Computed values

r2SCAN+rVV10 run on GdCl₂ (P6₃/mmc) finished: atomic volume = 26 Å^3/atom
r2SCAN+U ΔSCF, scaled to measurement run on BaMgPF (P4/nmm) finished: predicted lowest Ce³⁺ 4f → 5d excitation energy = 2.99 eV
DFT (r2SCAN) run on Hf4N (C2/m) finished: E_surf for the lowest-energy termination of the most easily formed face = 2.01 J m⁻², work function of the most stable termination of the lowest-energy surface = 4.23 eV
r2SCANh run on Magnéli phase V₄O₇ finished: theoretical electronic band gap = 0.9 eV [experiment: band gap = 0.15 eV]
DFT (r2SCAN) run on GdMgIn (P6̄2m) finished: rigidity modulus = 42 GPa, Young's modulus = 100 GPa
hybrid DFT (HSE06) run on CrNbI6 (P-31m) finished: theoretical electronic band gap = 0.9 eV
DFT (r2SCAN) run on Li₃Ir (Fm3̄m) finished: formation energy from the elements = 0.1 eV/atom
r2SCAN+D4 run on orthorhombic SiSe₂ (Ibam), element: Se finished: Se vacancy formation energy E_vac at the surface = 2.55 eV
r2SCAN+rVV10 run on K₂SrSnTe₄ (I4̄2m) finished: formation energy from the elements = -1.1 eV/atom
DFT-PBEsol run on V₇Ga (I4/mmm) finished: rigidity modulus = 43 GPa, Young's modulus = 121 GPa
DFT (r2SCAN) run on InHf4N3 (P63/mmc), (10-12) surface finished: γ_surf = 2.0 J m⁻²
hybrid DFT (HSE06) run on ZrNb(PO₄)₃ (R3c) finished: formation energy from the elements = -2.7 eV/atom
the study of adsorption in HSE06 (starting from r2SCAN's structures) run on Cu₉Ag (001) (Pmmm) finished: DFT-HSE06 adsorption energy of atomic hydrogen = -0.17 eV, DFT-HSE06 adsorption energy of atomic sulfur = -1.64 eV, HSE06 adsorption energy of H relative to that of S = 1.47 eV
DFT (r2SCAN) run on CaTaO2N (Pmc21), (010) surface finished: γ_surf = 1.2 J m⁻²
r2SCAN+rVV10 run on In₂Te₃ (011̄2) (P3̄m1) (remark: perhaps lowered by a distortion) finished: γ_surf = 0.3 J m⁻²
r2SCAN+rVV10 run on FeSbTe (P2₁/c) finished: density = 8.38 g cm⁻³, E_hull (compound itself excluded from the hull) = 77 meV atom⁻¹, cohesive energy = 3.39 eV/atom [experiment: density = 7.97 g/cm³ (arsenopyrite type, 298 K, X-ray density)]
r2SCAN+U+rVV10 run on Ba₃VO₅ (I4/mcm) (remark: the magnetic order is undecided) finished: maximum local moment m_max = 0.71 Bohr magnetons, μ0M = 0.00 T, energy by which FM order is favored over the best competing order = 0.0 meV per magnetic atom
DFT (r2SCAN) run on Zr₃Be₂B₄ (C2/m) finished: net spin moment = 0.0 Bohr magnetons per atom
r2SCAN+rVV10 run on Ba₂GeP₂ (P2₁/c) finished: elongation of the equilibrium crystal shape = 1, particle flatness (Wulff model) = 1.092, surface area fraction of the dominant form on the equilibrium crystal shape = 21 %, mean specific surface energy of the Wulff polyhedron = 0.67 J m⁻², formation energy of a 5-nanometer particle = -0.913 eV/atom, equilibrium morphology sphericity = 0.94
DFT (r2SCAN) run on Mg₃Rh₄Al (P4/mmm) finished: elongation of the equilibrium crystal shape = 1, particle flatness (Wulff model) = 1.03, mean specific surface energy of the Wulff polyhedron = 1.89 J m⁻², formation energy of a 5-nanometer particle = -0.461 eV/atom, equilibrium morphology sphericity = 0.95
r2SCAN0 run on LaZn8Ti7F48 (R-3) finished: theoretical electronic band gap = 1.0 eV
PBE0 run on Ba₁₆Hf₇RuO₃₂ (P4/mmm) (remark: the magnetic order is undecided) finished: net spin moment = 0.0 Bohr magnetons per atom
r2SCAN+rVV10 run on YAg₃P₂S₈ (C2/c) finished: density = 4.00 g cm⁻³, E_hull (compound itself excluded from the hull) = -2 meV atom⁻¹, cohesive energy = 3.92 eV/atom
r2SCAN+rVV10 run on Hg2SiTe4 (I-4) finished: formation energy from the elements = -0.1 eV/atom
hybrid DFT (HSE06) run on (H₃O)₄HfRuF₁₂ (P1̄) finished: theoretical electronic band gap = 2.7 eV
DFT (r2SCAN) run on LuIr2Si (I41/amd) finished: current spin polarization (I_maj − I_min)/(I_maj + I_min) = 0.00 %, smallest unscreened plasma frequency for any polarisation direction = 2.01 eV, largest principal plasma frequency = 3.00 eV, bulk resistivity times mean free path, ρ0λ = 25.7 10⁻¹⁶ Ω m², ρλ figure of merit along the optimum axis = 21.4 10⁻¹⁶ Ω m², resistivity × electron MFP, worst axis = 43.2 10⁻¹⁶ Ω m²
DFT (r2SCAN) run on MgAl(HPO₄)(PO₄)·2H₂O (P2₁) finished: formation energy from the elements = -2.1 eV/atom
G₀W₀@r2SCAN run on GaAl₂N₃ (Cm), start: r²SCAN finished: minimum direct band gap Eg (G0W0 on r2SCAN) = 5.27 eV, Eg,dir − Eg (G0W0 on r2SCAN) = 0.00 eV [experiment: GaAl2N3 (alloy, P63mc): band gap = 4.87 eV (film, optical transmittance and reflectance)]
r2SCAN+U run on wadsleyite-type Co₂SiO₄ finished: bulk modulus = 191 GPa [experiment: Co2SiO4 (spinel, Fd-3m): bulk modulus = 206 GPa (pressure derivative assumed 4, static compression XRD)]
DFT (r2SCAN) run on Zr₄AlC₃ (P6₃/mmc) finished: elongation of the equilibrium crystal shape = 1.08, particle flatness (Wulff model) = 1, surface area fraction of the dominant form on the equilibrium crystal shape = 57 %, mean specific surface energy of the Wulff polyhedron = 2.02 J m⁻², formation energy of a 5-nanometer particle = -0.638 eV/atom, equilibrium morphology sphericity = 0.91
DFT (r2SCAN) run on TiCdAl₂ (P4/mmm) finished: atomic volume = 17 Å^3/atom
DFT (r2SCAN) run on Ti3Al5 (Cmmm) finished: rigidity modulus = 81 GPa, Young's modulus = 197 GPa